Simulation summary

formula; space group; case; method; remark; result; expt.
TlHfTe2; P-3m1, trigonal; -; r2SCAN meta-GGA; -; "density 8.62 g cm⁻³; E_hull (compound itself excluded from the hull) 9 meV atom⁻¹; cohesive energy (E_coh) 4.00 eV atom⁻¹; DOS(E_F) 0.41 per eV per atom"; -
NiRhB; Pnma; -; r2SCAN meta-GGA; -; atomic volume 9.8 A^3/atom; -
MnPd4Au3; I4/mmm, tetragonal; (101) surface plane; r2SCAN meta-GGA; -; γ_surf 1.26 J/m2; -
stannite Cu2HgSnTe4; -; -; r²SCAN+rVV10; -; "density 6.68 g cm⁻³; E_hull (compound itself excluded from the hull) 2 meV atom⁻¹; cohesive energy (E_coh) 2.98 eV atom⁻¹; DOS(E_F) 0.03 per eV per atom"; density 6.7539 g/cm³ (tetragonal, calculated from lattice parameters, X-ray diffraction)
NaGdTiO4; Pbcm; -; r²SCAN+U; -; E_form -3.25 eV atom⁻¹; -
CuHg2AlS4; I-42m, tetragonal; -; HSE06 hybrid DFT; -; computed smallest valence-to-conduction band separation at the same k-point 1.44 eV; -
Tc2RuAl2B2; Cmmm; -; r2SCAN meta-GGA; -; "density 7.84 g cm⁻³; E_hull (compound itself excluded from the hull) -53 meV atom⁻¹; cohesive energy (E_coh) 6.11 eV atom⁻¹; DOS(E_F) 0.25 per eV per atom"; -
beta-FeMoO4; -; -; r²SCAN+U; -; "density 4.33 g cm⁻³; E_hull (compound itself excluded from the hull) 19 meV atom⁻¹"; density 4.368 g/cm³ (β (MnMoO4 type, monoclinic), X-ray density)
BaPb2Bi2; R-3m, rhombohedral; -; r²SCAN, with independent particles; -; "film k at 193 nm 1.35; film refractive index at 193 nm 0.75; thickness for OD 3 at 193 nm 85 nm"; -
TbMnO3; Pnma; (121) surface; r2SCAN meta-GGA; -; γ_surf 1.31 J/m2; -
LaTeI; Pnma; -; r2SCAN meta-GGA; -; "density 5.51 g cm⁻³; E_hull (compound itself excluded from the hull) 18 meV atom⁻¹; cohesive energy (E_coh) 4.31 eV atom⁻¹"; -
NiSi3P4; I-42m; -; Boltzmann equation in r²SCAN; -; "off-diagonal fraction κ_OD/κ_L at 300 K (BTE, r2SCAN) 0.27 %; max/min LTC anisotropy at 300 K (DFT-r2SCAN + BTE) 1.16; lattice contribution to the thermal conductivity along the least conducting axis at 300 K, calculated by solving the BTE with the r²SCAN functional 41.94 W/mK; average phonon linewidth-to-frequency ratio at 300 K from the Boltzmann transport equation with r2SCAN 0.40 %; κ_l,avg at T = 300 K (r²SCAN) 46.4 W/mK"; thermal conductivity 10 W/(m K) (polycrystal, 300 K, PPMS thermal transport option)
zircon-type YCrO4; -; (100) surface plane; r2SCAN meta-GGA; -; WF 5.06 eV; -
GeSb4S4; P-3m1; -; Meep, on r²SCAN+D4; -; "WGP ER (λ = 193 nm) 7.9 dB; transmission of the wire grid at 193 nm 23 %"; -
BiSbTe2S; R3m, rhombohedral; -; HSE06 hybrid DFT; without spin-orbit coupling; computed E_gap 0.64 eV; -
Hf3ZrN4; Pm-3m; -; DFT (PBEsol); -; bulk resistivity at room temperature 10.8 micro-ohm cm; -